HfFe2 [Fd-3m], moments aligned ferromagnetically; DFT-PBEsol; magnetic moment 1.01 Bohr magnetons per atom [measured: HfFe2 (Fd-3m): saturation moment per atom = 1.12 μB (4.2 K, saturation magnetization)]
Sr3HfTi2O9 [P4/mmm], -2.4% strain applied along the [001] axis; r2SCAN+rVV10; me* 0.68 mₑ